First-principles data

| Crystal | Space group | experimental value | Method | Result |
|---|---|---|---|---|
| Li2 O7 Sr1 Ta2 | I4/mmm | Li2 O7 Sr1 Ta2 (Cmcm): optical gap 3.9 eV (roughly, at an unstated temperature, by diffuse reflectance, on a powder) | r2SCAN+rVV10 | computed minimum direct energy gap 3.092 eV |
| MgTe | Fm-3m | - | PET-OMat-S (machine-learned potential) | longitudinal wave speed cL in a polycrystal 4.324 km/s; polycrystalline shear wave velocity 2.591 km/s; Debye temperature from elastic constants 285.8 K |